Calculated properties

orthorhombic PbHfO3 (space group #55); revPBE; incompressibility 104 GPa; vs observed: bulk modulus 142 GPa (orthorhombic perovskite)
ferroelectric Sn2P2S6; HSEsol; atomic volume 23.0 Å³ per atom; vs observed: volume 22.86 Å³/atom (diffraction)
α-Ta; PBE+D3; a-axis length 3.286 angstrom; vs observed: a = 3.303 Å (body-centered cubic, 293 K)
rhombohedral CrBr3; HSE06+D3 (remark: D3 may have made this false); theoretical min. direct gap 3.16 eV; vs observed: optical gap 1.68 eV (4.2 K, optical absorption)
huntite-type GdFe3(BO3)4; DFT-PBEsol; a-axis length 9.556 angstrom; c 7.546 angstrom; vs observed: a = 9.52, c = 7.544 Å (trigonal huntite type, single crystal, 293 K, hexagonal setting, single-crystal X-ray diffraction)
orthoferrite SmFeO3 (space group Pnma); r²SCAN+D4; formation energy from the elements -2.83 eV atom⁻¹; vs observed: formation enthalpy -1355 kJ/mol (298.15 K, solid-state electrochemical cells and DSC)
MnAl2O4 spinel; revPBE (remark: in its own antiferromagnetic order); magnetic moment per atom 0.00 μB per atom
orthorhombic LaFeO3; HSE06+D3; theoretical min. direct gap 3.64 eV
tetragonal LaB4 (space group #127); DFT-r2SCAN; atomic volume 11.2 Å³ per atom; vs observed: volume 11.21 Å³/atom (diffraction)
thenardite (Na2SO4) (space group Fddd); HSEsol; theoretical min. direct gap 7.12 eV
cubic RhAs3 (space group #204); LAK; single-crystal elastic constant C33 210 GPa; single-crystal elastic constant C44 74.0 GPa; single-crystal elastic constant C66 74.0 GPa
γ-Si3N4 (space group #227); BEEF-vdW; vL 12.6 km s⁻¹; transverse sound speed cT 7.98 km s⁻¹; Debye characteristic temperature 1272 K; vs observed: longitudinal speed of sound 12.55 km/s (cubic spinel (gamma), ceramic, Brillouin scattering), transverse speed of sound 7.84 km/s (cubic spinel (gamma), ceramic, Brillouin scattering); Si3N4 (amorphous): Debye temperature 985 K